formula  space group  case  functional  remark  mean atomic volume [Å3/atom]  observed
monoclinic Na2GeN2  C2/m, #12  -  LDA  -  15  -
orthorhombic C2N2Te  Cmce, #64  at 3 GPa  HSE06+D3  -  19  -
rhombohedral Pt3Te2  R32, #155  -  PET-OMat-S (machine-learned potential)  -  22  -
Gd2AgZn  P4/mmm  -1% biaxial strain in the (001) plane  HSE06  -  24  -
tetragonal Ta2CoSi2  P4/mbm, #127  -  PET-OMat-S (machine-learned potential)  -  14  -
Ru3CoAl4  I4/mmm  +1% biaxial strain in the (110) plane  PBEsol  -  13  -
rhombohedral Ti6GaN  R-3, #148  -  MACE-MPA-0 (machine-learned potential)  -  15  -
cubic SrPbGe2O6  Fm-3m, #225  -1.5% uniaxial deformation along [111]  SevenNet-0 (machine-learned potential)  -  12  -
cubic Pb3WO6  Fm-3m, #225  at 3 GPa  CHGNet 0.3.0 (machine-learned potential)  -  16  -
tetragonal Nb2Rh2In  I4/mmm, #139  -  HSE12s  doubtful: it relaxed to a cell whose proportions differ from the given one's by over 8%  17  -
orthorhombic Pd3Au  Cmmm, #65  -  PBEsol  -  15  -
monoclinic La4PdAuSn8  Cm, #8  -  PBEsol  -  27  -
monoclinic InGa2BP4  Pm, #6  -  PBEsol  -  19  -
tetragonal FePt4Pd  P4/mmm, #123  FM configuration  PBEsol  -  14  -
orthorhombic La2NiCuSi4  Amm2, #38  (001) plane strained biaxially by +2.4%  PBEsol  -  18  -
rhombohedral LaTiP2  R-3m, #166  -  PBEsol  -  20  -
tetragonal BaZnPb2  I4/mmm, #139  +1% uniaxial deformation along [110]  MACE-MPA-0 (machine-learned potential)  -  31  -
Ni3PdPt4Pb4  Cm  -  PBEsol  doubtful: it relaxed to a cell whose proportions differ from the given one's by over 8%  17  -
gamma TiAl  -  +0.75% uniaxial deformation along [110]  PBEsol  -  16  -
tetragonal CFN  I4mm, #107  -  r2SCAN+D3(BJ)  doubtful: two programs disagree under rVV10  16  -
tetragonal MnCo2Ga3  P4/mmm, #123  -  PET-OMat-S (machine-learned potential)  -  12  -
cubic Rb2ZnHgF6  Fm-3m, #225  -  HSE06  -  16  -
tetragonal CdGa2Te4  P-42m, #111  -  r²SCAN  -  33  CdGa2Te4 (I-4): volume 31.32 Å³/atom (diffraction)
orthorhombic Zr2NbCo2  Immm, #71  -  BEEF-vdW  -  17  -